| crystal | symmetry | case | measured | theory | remark | magnetic moment [μB/atom] |
|---|---|---|---|---|---|---|
| Fe₂S₃ (diiron trisulfide) | P2₁/m | - | - | hybrid DFT (HSE06) | doubtful: it relaxed to a cell whose proportions differ from the given one's by over 8% | 0.4 |
| W₃VSe₈ | P6̄m2 | +1.6% equibiaxial strain in (101̄0) | - | MS0 | - | 0.1 |
| TlCuF₃ | Pm3̄m | - | - | r²SCAN+rVV10 | - | 0.2 |
| NiZr₄N₅ | I4/m | - | - | hybrid DFT (HSE06) | - | 0.2 |
| ZrIrCo4 | F-43m | +0.5% uniaxial strain along [001] | - | BLYP | - | 1.0 |
| CuCo5Ge3 | P63/mcm | - | - | EV93 | - | 0.3 |
| FeBr3 | R-3 | - | - | LAK | - | 0.0 |
| MnCo₂B₄ | Immm | - | - | DFT-PBEsol | - | 0.2 |
| Sc₂CrAuC | Cmmm | uud state | - | hybrid DFT (HSE06) | doubtful | 0.1 |
| TlCdCrBr₆ | P312 | - | - | sX-LDA | - | 0.3 |
| MgTaCo₂ | Fm3̄m | in the MgTaIr₂ lattice | - | N12 | - | 0.3 |
| MoV₂Te₄ | C2/m | - | - | DFT-PBEsol | doubtful | 0.3 |
| BaSr₂FeO₅ | Immm | alternating spin-up and spin-down (110) planes | - | DFT (r2SCAN) | doubtful | 0.1 |
| PuGa2 | P6/mmm | +2.25% biaxial strain in the (11-20) plane | - | DFT (LDA) | - | 1.8 |
| MnFeNi₄Ga₂ | P4/mmm | - | - | DFT-PBEsol | - | 0.9 |
| CoPd₂ | Cmcm | udud magnetic order | - | DFT-PBEsol | - | 0.0 |
| Ti4CoS8 | C2/m | - | - | DFT (LDA) | - | 0.0 |
| L12-ordered CoPt₃ | - | uniaxial strain ε = +0.5% along [001] | unstrained Co0.25Pt0.75 (Pm-3m): saturation moment per atom = 0.61 μB | WC | - | 0.7 |
| PdCo₂PtGe₂ | Amm2 | under an applied pressure of 3 GPa | - | HSE12s | - | 0.0 |
| KTlRuF₆ | F4̄3m | - | - | WC | - | 0.2 |
| Ba₂PdNiSb₂ | P6̄m2 | +1.2% equibiaxial strain in (0001) | - | DFT (r2SCAN) | - | 0.1 |
| fluorite americium(IV) oxide | - | - | - | DFT (LDA) | doubtful: a missing or small moment may come from starting with too little spin, or none | 0.0 |
| MnZn₇ | R3̄m | - | - | DFT (r2SCAN) | - | 0.0 |
| Mn₃Zn₁₁ | Immm | - | - | optPBE-vdW | - | 0.6 |
| MnNi₇ | Cmmm | in the MnPd₇ lattice | - | DFT-PBEsol | - | 1.1 |
| CuZn₂P₂O₈ | P1̄ | -2.4% equibiaxial strain in (100) | - | DFT (r2SCAN) | - | 0.1 |
| FeCoSi | P3m1 | +2% equibiaxial strain in (112̄0) | - | DFT (r2SCAN) | - | 1.0 |
| Co₃Pb | Cmcm | - | - | DFT (LDA) | - | 1.0 |
| CoCuO₄ | I4₁md | - | - | hybrid DFT (HSE06) | - | 0.3 |
| U₂RhC₂ | I4/mmm | - | - | DFT-PBEsol | - | 0.3 |
| C₁₂H₈Br₂CuN₄ | P1̄ | - | - | DFT (r2SCAN) | - | 0.0 |
| MnGeO2 | Cmc21 | -2% biaxial strain in the (010) plane | - | hybrid DFT (HSE06) | - | 0.0 |